Crystal & Symmetry & Case & Functional & Remark & Result & measured \\
\hline
Pd2TeSe3 & Pc & -4.5% biaxial (001) strain at constant perpendicular cell length & rev-vdW-DF2 & - & average nearest-neighbor distance ⟨dNN⟩ 2.509 Å & - \\
NbTi2Zr2N5 & Immm & - & GGA-PBE & - & N(E) within ~0.2 eV of EF 0.418 states/eV per atom & - \\
InAg & R-3m & +3% biaxial (0001) strain at constant perpendicular cell length & r2SCAN+rVV10 & - & N(E) within ~0.2 eV of EF 0.344 states/eV per atom; Fermi velocity averaged over the Fermi surface 12.38 10⁵ m/s & - \\
TaInSn2O6 & P4/mmm & - & HSE06@PBE & - & calculated energy gap 2.73 eV & - \\
Mn2CuAgAs2 & P-4m2 & fixed AgCuMn2P2 cell & LDA & - & N(E) within ~0.2 eV of EF 0.373 states/eV per atom; maximum local spin moment 2.690 μ_B & - \\
W3MoSe8 & - & sheet, both in-plane lattice constants changed by +1% & Stillinger-Weber (force field) & - & strain energy Es 2.879 meV per atom; mean in-plane 2D stress (positive = tensile) 1.443 N/m & - \\
GaCd2Ni3 & P4/mmm & - & MACE-MPA-0 (machine-learned potential) & without LO-TO splitting & top zone-centre optical mode 188 cm⁻¹ & - \\
cubic ZnSe & - & - & r²SCAN & - & mean atomic volume 22.6 A^3/atom & volume 22.55 Å³/atom (diffraction) \\
Ga2In2S2TeSe & P3 & - & PBE+D3(BJ) & - & ΔE relative to the P31m configuration -0.013 meV per atom & - \\
ZrSi5N8 & I-4 & +1.5% biaxial (001) strain at constant perpendicular cell length & HSE06@PBE & - & calculated energy gap 4.70 eV & - \\
Nb2WMoSe8 & Pmm2 & -1% biaxial strain in the (010) plane & rev-vdW-DF2 & - & N(E) within ~0.4 eV of EF 0.564 states/eV per atom; strain energy Es 2.778 meV per atom; average in-plane stress (tensile positive) -2.109 GPa & - \\
TiSrGeO5 & P21/c & -1.2% biaxial strain parallel to (001) & rigid-ion Morse (force field) & doubtful & mean atomic volume 12.9 A^3/atom & unstrained TiSrGeO5 (P21/c): volume 12.75 Å³/atom (diffraction) \\
SnGeSiN4 & P21/m & -3% biaxial (001) strain at constant perpendicular cell length & HSE06@PBE & - & calculated energy gap 3.71 eV & - \\
wurtzite BeSe & - & -3% biaxial strain parallel to (0001) & MACE-MPA-0 (machine-learned potential) & - & mean atomic volume 17.1 A^3/atom & - \\
Sn2PbBaO6 & P4/mmm & - & revPBE & - & calculated energy gap 0.82 eV & - \\
PtGe & P-3m1 & - & r²SCAN & - & mean atomic volume 20.2 A^3/atom & PtGe (Pnma): volume 16.08 Å³/atom (diffraction) \\
SnGeSe4 & Cmmm & - & LAK & - & formation energy from the elements 0.02 eV/atom & - \\
CdSTe4 & Pmn21 & - & SevenNet-0 (machine-learned potential) & doubtful: it relaxed to a cell whose proportions differ from the given one's by over 8% & formation energy from the elements -0.08 eV/atom & - \\
SnSi3O8 & R3m & - & r²SCAN & - & calculated smallest direct gap 3.921 eV & - \\
VWN2Se2 & P4/mmm & +1.5% biaxial strain in the (001) plane & GGA-PBE & doubtful: the average over energy may be far from the value at the Fermi level itself, and can even change the other way & N(E) within ~0.2 eV of EF 0.593 states/eV per atom; spin polarization ratio near the Fermi energy 18.34 % & - \\
CoCl2 & - & sheet, uniaxial ΔL/L0 = +1% along the in-plane direction orthogonal to a shortest lattice vector & HSEsol & - & maximum local spin moment 2.671 μ_B & - \\
WCo3Li4O8 & R-3m & - & r²SCAN & - & maximum local spin moment 2.650 μ_B & - \\
CeOTe & F-43m & - & LDA & - & formation energy from the elements -1.28 eV/atom & - \\
SnPbSr2O6 & I4/m & - & SevenNet-0 (machine-learned potential) & - & mean atomic volume 14.6 A^3/atom & - \\
SnC & P63mc & - & GGA-PBEsol & - & mean atomic volume 15.9 A^3/atom & - \\
TiMg2GeO6 & R3 & +1% biaxial strain parallel to (0001) & GGA-PBE & - & calculated energy gap 3.10 eV & - \\
SnMn3N & R-3m & - & WC & - & calculated energy gap 0.00 eV & - \\
Al7P3Sb4 & Imm2 & - & PBEsol+D3(BJ) & - & calculated smallest direct gap 0.634 eV & - \\
VNbTa2O10 & Pm & uniaxial strain ε = +1.5% along [001] & GGA-PBE & - & strain energy Es 1.797 meV per atom; uniaxial stress σ (positive in tension) 2.892 GPa & - \\
AgHgPd2 & C2/m & - & GGA-PBE & - & bulk elastic modulus 118 GPa & - \\
B3InN2As2 & P3m1 & - & GFN1-xTB (tight binding) & without LO-TO splitting & top zone-centre optical mode 870 cm⁻¹ & - \\
LuCu5 & F-43m & +2% biaxial strain in the (001) plane, other dimensions held & GGA-PBEsol & - & N(E) within ~0.2 eV of EF 0.557 states/eV per atom; strain energy Es 8.579 meV per atom; average in-plane stress (tensile positive) 5.080 GPa & - \\